{"formula": "half-Heusler titanium cobalt antimonide", "xc": "PBE+U", "unit-cell parameter a [Å]": 5.883, "measured": "a = 5.883 Å (C1b half-Heusler, X-ray powder diffraction)"}
{"formula": "TaPt3", "sg": "P21/m, monoclinic", "xc": "rVV10", "unit-cell parameter a [Å]": 4.979, "b-axis lattice constant [Å]": 5.657, "length of lattice vector c [Å]": 9.484, "β angle [deg]": 100.61}
{"formula": "nickel", "xc": "revTPSS", "unit-cell parameter a [Å]": 3.458, "measured": "a = 3.524 Å (face-centered cubic, 300 K)"}
{"formula": "zinc-blende GaN", "sg": "F-43m", "xc": "rVV10", "unit-cell parameter a [Å]": 4.575, "measured": "a = 4.52 Å (β)"}
{"formula": "Er2CdS4", "sg": "Fd-3m, cubic", "xc": "r2SCAN+D4", "unit-cell parameter a [Å]": 11.121, "measured": "a = 11.135 Å (spinel)"}
{"formula": "CsCl-type LaMg", "xc": "r2SCANh", "unit-cell parameter a [Å]": 3.983, "measured": "a = 3.973 Å (CsCl type)"}
{"formula": "LiAlSi2O6", "sg": "C2/c", "xc": "PBEsol", "unit-cell parameter a [Å]": 9.527, "b-axis lattice constant [Å]": 8.394, "length of lattice vector c [Å]": 5.231, "β angle [deg]": 110.45, "measured": "a = 9.465, b = 8.393, c = 5.219 Å (single crystal, single-crystal XRD at ambient pressure, on the paper's own axes)"}
{"formula": "Sr2SnSe5", "sg": "P21212, orthorhombic", "xc": "r2SCAN", "unit-cell parameter a [Å]": 12.166, "b-axis lattice constant [Å]": 16.719, "length of lattice vector c [Å]": 8.691, "measured": "a = 12.057, b = 16.583, c = 8.639 Å (293 K, diffraction, on the paper's own axes)"}
{"formula": "L12-ordered Fe3Pt", "xc": "r2SCAN+D4", "unit-cell parameter a [Å]": 3.736, "measured": "a = 3.75 Å (L1_2)"}
{"formula": "AlB2-type erbium disilicide", "xc": "revPBE+D3", "unit-cell parameter a [Å]": 4.027, "length of lattice vector c [Å]": 3.772, "measured": "a = 3.79, c = 4.085 Å (AlB2 type)"}
{"formula": "iridium disulphide", "sg": "Pnma, orthorhombic", "xc": "PBEsol", "unit-cell parameter a [Å]": 19.717, "b-axis lattice constant [Å]": 3.575, "length of lattice vector c [Å]": 5.603, "measured": "a = 19.791, b = 3.567, c = 5.624 Å (diffraction, on the paper's own axes)"}
{"formula": "Cs2SnP2Se6", "sg": "P21/c, monoclinic", "xc": "rev-vdW-DF2", "unit-cell parameter a [Å]": 10.162, "b-axis lattice constant [Å]": 13.040, "length of lattice vector c [Å]": 10.901, "β angle [deg]": 94.06}
{"formula": "NaCl-type rubidium iodide", "xc": "LAK", "unit-cell parameter a [Å]": 7.350, "measured": "a = 7.34 Å"}
{"formula": "scheelite lithium gadolinium tetrafluoride", "xc": "optB86b-vdW", "unit-cell parameter a [Å]": 5.227, "length of lattice vector c [Å]": 10.981}
{"formula": "cubic barium yttrium tantalate", "xc": "LDA", "unit-cell parameter a [Å]": 8.341, "measured": "a = 8.42 Å (laboratory powder X-ray diffraction)"}
{"formula": "wurtzite-stannite Cu2CdGeS4", "sg": "Pmn21", "xc": "r2SCANh", "unit-cell parameter a [Å]": 7.701, "b-axis lattice constant [Å]": 6.535, "length of lattice vector c [Å]": 6.290, "measured": "a = 7.702, b = 6.549, c = 6.293 Å (orthorhombic wurtzite-like, diffraction, on the paper's own axes)"}